Calculated properties

layered perovskite MoO4Sr2, [110] axis strained uniaxially by -2.4% / PBEsol / volume 14 Å³/atom
AlFeLa2O6 (Fm-3m) / r2SCAN+rVV10 / volume 11 Å³/atom
CdF8Mg3 (Cmmm), [100] axis strained uniaxially by +3% / PET-OMAD-S (machine-learned potential) / volume 12 Å³/atom
Al2O4Zn spinel (Fd-3m), [001] axis strained uniaxially by -1.6% / PBE / volume 10 Å³/atom [observed: unstrained Al2O4Zn (Fd-3m): volume 9.44 Å³/atom (diffraction)]